Computed values

formula, symmetry, system, functional, remark, result, experimental value
vacancy-ordered double perovskite Cs2HfBr6, Fm-3m, -, DFT (PBE), -, volume per atom 39.4 A^3/atom, -
Pb2OI2, P2_1/m, -, r2SCAN+rVV10, -, volume per atom 33.8 A^3/atom, -
Mn2VO3(PO4), Cm, -, r2SCAN+U, -, density 3.81 g/cm^3; formation energy ΔEcp relative to the most competing phases -12 meV per atom, -
V2N, Pnnm, -, DFT (PBE), -, magnetic moment 0.00 Bohr magnetons per atom, -
NaBeN, P6_3/mmc, -, r2SCAN+rVV10, -, magnetic moment 0.00 Bohr magnetons per atom, -
CsRbO, P2/m, -, r2SCAN+rVV10, -, density 4.35 g/cm^3; formation energy ΔEcp relative to the most competing phases 29 meV per atom; cohesive energy 2.62 eV atom⁻¹, -
HfZrSiO6, C2/c, -, DFT (PBE), -, formation energy from the elements -3.19 eV atom⁻¹, -
Tl2CrBr4, Cmce, transition: Curie, "r2SCAN+U fit to orders, Monte Carlo", -, TC (energy-mapping method) 186 K, -
Nb5Si3, I4/mcm, -, DFT-LDA, -, volume per atom 15.5 A^3/atom, volume = 16.03 Å³/atom (diffraction)
RbNaHgCl4, Ama2, -, r2SCAN+rVV10, -, calculated minimum direct band gap 3.34 eV, -
GdAuSc2O4, P4/mmm, -, DFT (PBE), -, density 6.80 g/cm^3; formation energy ΔEcp relative to the most competing phases 264 meV per atom; cohesive energy 6.22 eV atom⁻¹; Fermi-level density of states 0.06 per eV per atom, -
YCo2Si2, I4/mmm, -, r2SCAN meta-GGA, -, density 6.05 g/cm^3; formation energy ΔEcp relative to the most competing phases -96 meV per atom; cohesive energy 5.34 eV atom⁻¹; Fermi-level density of states 0.42 per eV per atom, -
LuCoAl2, Cmcm, -, DFT (PBE), -, volume per atom 17.0 A^3/atom, -
Ce3U2O10, C2/m, -, r2SCAN+U, -, maximum local magnetic moment 1.01 μ_B; saturation magnetization 0.23 T; abs(P(EF)) 100 %; FM stabilisation energy against the most favourable competing order 6 meV per magnetic atom, -
ZrTa4C5, I4/m, -, DFT (PBE), -, density 12.62 g/cm^3; formation energy ΔEcp relative to the most competing phases 5 meV per atom; cohesive energy 8.47 eV atom⁻¹; Fermi-level density of states 0.30 per eV per atom, -
CaLa2MnO6, P2_1/c, -, DFT (PBE), -, formation energy from the elements -2.87 eV atom⁻¹, -
inverse trirutile Cr2WO6, -, -, r2SCAN+U, -, magnetic moment 0.00 Bohr magnetons per atom, -
SO3I2Cl, C2/m, -, HSE06+D3, -, formation energy from the elements -0.64 eV atom⁻¹, -
Sc6PuO12, R-3, -, r2SCAN meta-GGA, the magnetic order is undecided, maximum local magnetic moment 2.01 μ_B; saturation magnetization 0.10 T; FM stabilisation energy against the most favourable competing order 0.0 meV per magnetic atom, -
SrCO3, Ama2, -, DFT (PBE), -, volume per atom 14.8 A^3/atom, SrCO3 (Pnma): volume = 12.76 Å³/atom (diffraction)
LiSc2TaC2, P6_3/mmc, -, r2SCAN meta-GGA, -, maximum local magnetic moment 0.12 μ_B; saturation magnetization 0.11 T; abs(P(EF)) 22 %; FM stabilisation energy against the most favourable competing order 15 meV per magnetic atom, -
Ba3RhPt2As3, P-62m, -, r2SCAN meta-GGA, -, calculated bandgap 0.00 eV, -
LuY2O4Br, P4/mmm, -, HSE06 hybrid DFT, -, calculated bandgap 2.80 eV, -
Ti2W3Si3, P6_3/mcm, -, r2SCAN meta-GGA, -, formation energy from the elements -0.44 eV atom⁻¹, -
β-SO3, P21/c, -, r2SCAN+rVV10, -, volume per atom 13.4 A^3/atom, volume = 13.78 Å³/atom (diffraction)
Co3O4, Fd-3m, -, r2SCAN+U, -, incompressibility 220 GPa, "bulk modulus = 190.5 GPa (polycrystal, 295 K, resonant ultrasound spectroscopy)"
S3Cl, C2/m, -, r2SCAN+D4, -, density 2.05 g/cm^3; formation energy ΔEcp relative to the most competing phases 116 meV per atom, -
Zr3TiNi2, Fmm2, -, r2SCAN meta-GGA, -, magnetic moment 0.12 Bohr magnetons per atom, -
NiP2, I4/mmm, -, r2SCAN meta-GGA, -, formation energy from the elements -0.20 eV atom⁻¹, NiP2 (C2/c): formation enthalpy = -30.9 kcal/mol (298 K)
Cs2CdBr4, I4/mmm, -, r2SCAN meta-GGA, -, formation energy from the elements -1.66 eV atom⁻¹, -
AgF, C2/c, -, HSE06 hybrid DFT, -, calculated bandgap 1.19 eV, "AgF (rocksalt, Fm-3m): band gap = 2.8 eV (indirect)"
RbNiCl3, Pm-3m, -, DFT (PBE), -, volume per atom 23.1 A^3/atom, RbNiCl3 (P63/mmc): volume = 24.74 Å³/atom (diffraction)